DFT results

formula & space group & case & theory & remark & magnetic moment [μB/atom] & experimental value \\
\hline
MnN$_2$O$_2$ & P$\bar{3}$m1, #164 & - & CAM-B3LYP & - & 0.60 & - \\
InCoSrO$_6$ & P$\bar{3}$1c, #163 & - & r2SCAN meta-GGA & doubtful: two programs disagree under PBEsol & 0.44 & - \\
FeNi & P4$_2$/mmc, #131 & started as P42/mmc & r2SCAN meta-GGA & - & 1.77 & FeNi (alloy, Fm-3m): saturation moment per atom = 1.64 μB (magnetic induction) \\
FeCuS3 & R-3 & - & DFT-LDA & - & 0.00 & - \\
Co$_4$IrTa & F$\bar{4}$3m, #216 & - & DFT-LDA & - & 0.57 & - \\
PtCoBr$_6$ & C2/m, #12 & spins alternating (010) planes & TASK & - & 0.00 & - \\
UPt4Cd & F-43m & - & HSE06 hybrid DFT & not the ground state & 0.33 & - \\
NiLi$_3$O$_2$ & P4$_2$/mnm, #136 & - & mBEEF & - & 0.17 & - \\
PbU & P4/mmm, #123 & - & optB88-vdW & - & 1.54 & - \\
OsMnBaO$_6$ & P312, #149 & spins parallel & B1WC & - & 0.33 & - \\
MnBa$_2$B$_2$O$_6$ & C2/m, #12 & spins alternating (010) planes & LDA+U & - & 0.00 & - \\
C12H36Cl12O6S6Tc3 & P-1 & at 3 GPa & r2SCAN+rVV10 & - & 0.12 & - \\
Ni$_8$Zr & I4/mmm, #139 & spins ferromagnetic & DFT-LDA & - & 0.17 & - \\
Ta2CoPt2CuAl2 & P-4m2 & - & DFT-LDA & - & 0.12 & - \\
Ir$_2$PuSi$_2$ & P4/nmm, #129 & +2.25% uniaxial strain along [110] & GGA-PBEsol & not the ground state & 1.00 & - \\
RuCsRb$_2$F$_6$ & Fm$\bar{3}$m, #225 & - & MN15-L & - & 0.10 & - \\
NiFeAg$_2$Co$_6$ & Amm2, #38 & - & r2SCAN meta-GGA & - & 1.48 & - \\
VTa$_2$HfO$_8$ & C222, #21 & at 12 GPa & MS2 & - & 0.22 & - \\
Mn$_2$GeCl$_6$ & C2/m, #12 & on the lattice of Mn2GeBr6 & HISS & - & 1.11 & - \\
IrMnO$_4$ & P2$_1$, #4 & - & HSE06+D3(BJ) & doubtful & 0.33 & - \\
AlB2-type chromium diboride & - & +1.5% biaxial strain in the (0001) plane & vdW-DF-cx & - & 0.13 & - \\
D019 Fe3Ga & P63/mmc & -1.5% biaxial strain in the (0001) plane & r2SCAN meta-GGA & - & 1.77 & - \\
Co$_2$Nb & P6$_3$/mmc, #194 & -0.8% biaxial strain in the (0001) plane & GGA-PBEsol & doubtful & 0.14 & - \\
NpPt & Cmcm & +3% biaxial strain in the (001) plane & DFT-LDA & - & 1.91 & - \\
FeTeBr & R3m & - & rVV10 & not the ground state & 0.34 & - \\
Fe$_6$HfGe$_6$ & P6/mmm, #191 & -2.4% biaxial strain in the (10-10) plane & SCAN & - & 0.96 & - \\
Ni$_5$Lu & P6/mmm, #191 & +3% uniaxial strain along [0001], other dimensions held & GGA-PBEsol & - & 0.25 & - \\
Co$_6$TiTa & Pmm2, #25 & +2% biaxial strain in the (001) plane & GGA-PBEsol & - & 0.57 & - \\
Pt$_2$Np & Fd$\bar{3}$m, #227 & - & GGA-PBEsol & - & 1.31 & - \\
Ni$_5$Pd$_4$PtFe$_2$ & Pm, #6 & +0.75% biaxial strain in the (001) plane & GGA-PBEsol & - & 0.90 & - \\
PtCo$_5$MoTa & C2, #5 & - & r2SCAN meta-GGA & - & 0.49 & - \\
ordered VSe$_{1.5}$Te$_{0.5}$ & R3m, #160 & on the lattice of Mo2Se3Te & rVV10 & - & 0.31 & - \\